Compound; Space group; System; Functional; Remark; Result; measured
GdYSc4Al4; P-421m; -; DFT-r2SCAN; -; formation energy -0.38 eV/atom; -
GdMg4Pd4Ag; P4/m; -; DFT-r2SCAN; -; magnetic moment 0.00 μB/atom; -
CeYB8; Cmmm; -; DFT-r2SCAN; -; "density 5.07 g/cm³; energy above competing phases 5 meV/atom; cohesive energy 6.42 eV/atom; states at Fermi level 0.35 per eV per atom"; -
Cs2Au2SnS4; Fddd; -; DFT-HSE06; -; calculated band gap 3.10 eV; -
CeNiGa; P-62m; -; DFT-r2SCAN; -; formation energy -0.60 eV/atom; -
Li2TlSbF6; R3; -; DFT-HSE06; -; calculated least direct gap 5.06 eV; -
Ba3TiTc2O9; Amm2; -; r2SCAN+U; -; "largest atomic moment 1.49 μB; magnetisation 0.00 T; lead of parallel spins over the best other order -391 meV per magnetic atom"; -
ordered VBr0.5Cl3.5; Pm; -; r2SCAN+U+rVV10; -; volume 23.8 Å³/atom; -
TlTe; I4/mcm; -; DFT-HSE06; -; formation energy -0.26 eV/atom; -
NdThGeP; I41md; -; DFT-r2SCAN; 4f moments left out; magnetic moment 0.00 μB/atom; -
AgAlP2Se6; P-31c; gap: G0W0, wavelength: 475, thickness: 500; G0W0@r2SCAN; -; calculated band gap by G0W0 to which the spectrum is moved 2.25 eV; AgAlP2Se6 (monoclinic): band gap 2.42 eV
Na11Bi9; I4/m; -; DFT-r2SCAN; -; volume 28.4 Å³/atom; -
AcP3O9; C2221; -; r2SCAN0; -; formation energy -2.83 eV/atom; -
KFeMo2O8; P-3m1; gap: HSE06, wavelength: 589, thickness: 500; an independent-particle absorption spectrum (r2SCAN+U, shifted to HSE06's gap); -; "calculated height of the onset of absorption above the band gap 0.15 eV; spread of the onset of absorption between polarisations 0.11 eV; absorption coefficient at 589 nm 0.00 per μm; limiting solar efficiency of a film 500 nm thick 0.0 %; refractive index at 589 nm 1.99; birefringence at 589 nm 0.016"; -
NpPt2Ge2; Cmce; -; DFT-r2SCAN; -; volume 18.9 Å³/atom; -
ordered FeGa0.5Al1.5; P4mm; no spin; DFT-r2SCAN; -; formation energy -0.17 eV/atom; -
TlVO3; Pbcm; -; DFT-r2SCAN; -; "density 6.05 g/cm³; energy above competing phases 2 meV/atom; cohesive energy 5.16 eV/atom"; density 6.09 g/cm³ (290 K)
CrClF2; I41/amd; -; r2SCAN+U; -; "largest atomic moment 2.40 μB; magnetisation 0.00 T; lead of parallel spins over the best other order -20 meV per magnetic atom"; -
half-Heusler TiRhSb; F-43m; -; DFT-HSE06; -; calculated least direct gap 2.38 eV; -
NiNb3S6; P6322; -; DFT-r2SCAN; -; "largest atomic moment 1.22 μB; magnetisation 0.00 T; size of the spin polarisation at Fermi level 0.0 %; lead of parallel spins over the best other order -10 meV per magnetic atom"; -
KTi4As5; P-6m2; -; DFT-r2SCAN; -; bulk modulus 80 GPa; -
N2S3Cl2; P21; -; r2SCAN+D4; -; calculated least direct gap 2.02 eV; -
KCo3O6; P-31m; -; DFT-r2SCAN; -; volume 12.9 Å³/atom; -
EuPdH2; P4/mmm; -; DFT-r2SCAN; -; bulk modulus 80 GPa; -
CsIO2F2; Pca21; -; HSEsol; -; calculated band gap 5.71 eV; band gap 4.5 eV (powder)
TaOCl3; P42/mnm; -; r2SCAN+rVV10; -; "shear modulus 18 GPa; Young's modulus 44 GPa"; -
NaOH; Cmcm; -; DFT-r2SCAN; -; bulk modulus 44 GPa; -
LaTiO2N; I212121; -; DFT-HSE06; -; calculated least direct gap 2.32 eV; -
Al2TeS2; I41md; -; r2SCAN+rVV10; -; formation energy -1.02 eV/atom; -
CaZnMn2O4; Cmmm; -; PBE+U; -; calculated least direct gap 2.24 eV; -
SrIrGe2As; I4mm; -; DFT-r2SCAN; -; volume 20.4 Å³/atom; -
Na2LiP; P63/mmc; -; LAK; -; magnetic moment 0.00 μB/atom; -